Calculated properties

[HSEsol] Mg2Si2PSb3 (space group C2): calculated VBM–CBM gap = 1.27 eV
[PET-OMAD-S (machine-learned potential)] PdAl2 (space group Fm-3m): bulk modulus K = 122 GPa
[HSE06] K2HfCl2I4 (space group C2/m), -1.2% uniaxial strain along [001]: calculated minimum direct band gap = 3.003 eV
[r²SCAN] stannite copper cadmium tin sulfide (remark: without LO-TO splitting): highest-frequency Γ mode without LO–TO splitting = 346 cm⁻¹
[HSE06] MgRuRhSi (space group F-43m): average DOS within approximately ±0.2 eV of the Fermi level = 0.216 states/eV per atom, average electron speed at the Fermi level = 10.42 10⁵ m/s
[PBEsol] Na4Cl3Br (space group Pm-3m): average ε∞ = 2.655, mean long-wavelength refractive index = 1.629, signed birefringence (nε − nω) = 0.000
[WC] SrLa (space group P4/nmm): average DOS within approximately ±0.2 eV of the Fermi level = 1.212 states/eV per atom
[r2SCAN50] MgLuAlO4 (space group Imma): calculated VBM–CBM gap = 8.44 eV
[r²SCAN] CaReF6 (space group R-3m), using the SrReF6 cell parameters: lowest optical phonon frequency at Γ (imaginary shown as negative) = 78.75 cm⁻¹
[PBEsol] Sn2Ge2STe3 (space group R3m) (remark: doubtful: the gap is so narrow that the bands may be inverted): me* = 0.15 m_0
[PBEsol] ZrZn2Ga (space group Fm-3m): atomic volume = 16.3 Å³/atom
[r²SCAN] Sc2AsSe (space group Pmmn): heat of formation = -1.77 eV per atom
[r²SCAN] Al5N2As2Sb (space group R3m) (remark: without LO-TO splitting): highest-frequency Γ mode without LO–TO splitting = 711 cm⁻¹
[rVV10] L12 Ni3Pd (space group Pm-3m): average DOS within approximately ±0.2 eV of the Fermi level = 1.691 states/eV per atom, average electron speed at the Fermi level = 2.489 10⁵ m/s, near-EF spin polarization = -78.83 %, G_VRH = 80.00 GPa, VRH-averaged elastic modulus E = 209.4 GPa, elastic tensor component C11 = 251.5 GPa
[r2SCAN+D3(BJ)] CsCl-type rhodium aluminide, +1% uniaxial strain parallel to [110]: average DOS within approximately ±0.2 eV of the Fermi level = 0.258 states/eV per atom, average electron speed at the Fermi level = 5.916 10⁵ m/s, energy relative to the unstrained structure = 1.251 meV/atom, uniaxial stress (+ tensile, − compressive) = 3.101 GPa
[r²SCAN] Ga2SbTe3Se (space group Cm): atomic volume = 31.2 Å³/atom
[r²SCAN] Li2SrSnTe2Se2 (space group Fmm2): atomic volume = 28.8 Å³/atom
[r2SCAN50] Cd3BAsO3 (space group P63/mmc): calculated VBM–CBM gap = 1.77 eV
[HSE06] Au2CrO2 (space group P-3m1), ε_biax = -0.5% in the (0001) plane (remark: without LO-TO splitting): highest-frequency Γ mode without LO–TO splitting = 606 cm⁻¹
[MACE-MPA-0 (machine-learned potential)] palmierite-type barium orthovanadate, pressurized to 4 GPa: atomic volume = 15.8 Å³/atom [lab value: Ba3V2O8 (R-3m) at ambient pressure: volume 15.70 Å³/atom (diffraction)]
[LDA] AgZn3InSe5 (space group P1) (remark: doubtful: it includes the strain energy of another functional's geometry): heat of formation = -0.52 eV per atom
[r2SCAN+D3(BJ)] GaAl4BP6 (space group Cm): direction-averaged hole mass mh (harmonic mean) = 0.392 m_0
[LDA] MgCdSi2P4 (space group I-4): me* = 0.39 m_0
[r2SCAN+rVV10] Ga3AlP2Sb2 (space group R3m), +1.2% uniaxial strain parallel to [11-20]: energy relative to the unstrained structure = 0.875 meV/atom, uniaxial stress (+ tensile, − compressive) = 1.053 GPa
[PBEsol] coesite (silica), ε_biax = -1% in the (010) plane (remark: without LO-TO splitting): highest-frequency Γ mode without LO–TO splitting = 1203 cm⁻¹ [lab value: unstrained SiO2 (rutile (stishovite), P42/mnm): highest zone-centre phonon 967 cm⁻¹ (Raman scattering)]
[BLYP+U] PuCl3 (space group P63/m), +3% biaxial strain in the (0001) plane: net magnetic moment μ = 1.25 Bohr magnetons per atom
[BEEF-vdW] Ag2CdGeS2Se2 (space group Fmm2), on the lattice of Ag2CdSiS2Se2: calculated minimum direct band gap = 0.173 eV
[MS2] Mg2In2IBr3Cl2 (space group Fmmm): me* = 0.32 m_0
[r²SCAN] CsAlSe3 (space group Cc), +1.6% biaxial strain in the (001) plane, other dimensions held: calculated VBM–CBM gap = 2.11 eV
[PBEsol] ScRhAu4 (space group C2/m): average DOS within approximately ±0.2 eV of the Fermi level = 0.549 states/eV per atom, G_VRH = 50.36 GPa, VRH-averaged elastic modulus E = 137.7 GPa, isotropically averaged Drude plasma energy = 3.998 eV, directionally averaged resistivity–mean free path product = 14.70 10⁻¹⁶ Ω m², Poisson's ratio (Hill) = 0.367
[rev-vdW-DF2] LiCNS (space group R3m): elastic tensor component C13 = 11.91 GPa, elastic tensor component C33 = 66.80 GPa, elastic tensor component C44 = 2.79 GPa, Poisson's ratio (Hill) = 0.373, longitudinal sound velocity vl (polycrystalline) = 4.193 km s⁻¹, transverse wave speed cT in a polycrystalline solid = 1.890 km s⁻¹
[MACE-MPA-0 (machine-learned potential)] Ir2CoAl4 (space group R-3m): atomic volume = 14.6 Å³/atom